Task: estimate the DFT (PBEsol) result for BaIr2H7 [Cmmm, orthorhombic].
Answer: E_form -0.29 eV per atom

Task: estimate the r2SCAN+rVV10 result for SnPSeS2 [Pc, monoclinic].
Answer: E_form -0.38 eV per atom

Q: What does r2SCAN+rVV10 give for CsInSiF6 [F-43m, cubic]?
A: The E_form is -3.10 eV per atom.

Task: estimate the r2SCAN+D4 result for beta-tellurium(I) iodide.
Answer: E_form -0.09 eV per atom
Experimentally, TeI (α, P-1) has a formation enthalpy of -7.95 kJ/mol (298.15 K, vapour pressure).

Q: What does DFT (r2SCAN) give for Ni2Be4P [P4/mmm]?
A: The E_form is -0.22 eV per atom.

Task: estimate the DFT (r2SCAN) result for K2PtP2 [Cmcm, orthorhombic].
Answer: E_form -0.66 eV per atom

Task: estimate the optB86b-vdW result for SnBrF [Cmcm, orthorhombic].
Answer: E_form -1.56 eV per atom

Q: What does r2SCAN+rVV10 give for Li4Br3(ClO2)3 [Pm, monoclinic]?
A: The E_form is -0.80 eV per atom.

Q: What does DFT (r2SCAN) give for Zn2Ga [P-6m2, hexagonal]?
A: The E_form is 0.08 eV per atom.

Q: What does DFT (r2SCAN) give for SrPd2P2 [P4/mmm, tetragonal]?
A: The E_form is -0.89 eV per atom.

Task: estimate the r2SCAN+rVV10 result for La6InGa [P-6m2, hexagonal].
Answer: E_form -0.37 eV per atom

Task: estimate the DFT (PBE) result for ScCuSi [Pnma].
Answer: E_form -0.67 eV per atom

Q: What does DFT (r2SCAN) give for CaMgPt2O6 [C2/m, monoclinic]?
A: The E_form is -1.68 eV per atom.

Q: What does r2SCAN+rVV10 give for NaCl-type zirconium monoboride?
A: The E_form is -0.45 eV per atom.

Q: What does hybrid DFT (HSE06) give for In2(CN2)3 [C2/m]?
A: The E_form is 0.09 eV per atom.

Q: What does DFT (r2SCAN) give for CoAl2 [Fm-3m, cubic]?
A: The E_form is -0.19 eV per atom.

Q: What does hybrid DFT (HSE06) give for cesium hexafluorostannate(IV) [P-3m1, trigonal]?
A: The E_form is -2.86 eV per atom.

Task: estimate the DFT (PBEsol) result for PbInNbS2 [Amm2, orthorhombic].
Answer: E_form -0.76 eV per atom

Q: What does DFT (r2SCAN) give for RbNa2B3O6 [Cc, monoclinic]?
A: The E_form is -2.41 eV per atom.

Task: estimate the DFT (r2SCAN) result for KNi2S3 [Cmcm].
Answer: E_form -0.61 eV per atom

Q: What does DFT (r2SCAN) give for HfBeZn [P-6m2, hexagonal]?
A: The E_form is -0.22 eV per atom.

Task: estimate the DFT (r2SCAN) result for PaScOs2 [Fm-3m, cubic].
Answer: E_form -0.37 eV per atom

Task: estimate the DFT (PBE) result for C15 ZrFe2.
Answer: E_form -0.30 eV per atom
As measured, ZrFe2 (Fd-3m) has a formation enthalpy of -75 kJ/mol (298.15 K, value recommended from a review of earlier thermodynamic measurements).

Q: What does r2SCAN+rVV10 give for BiTeO3F [P21, monoclinic]?
A: The E_form is -1.54 eV per atom.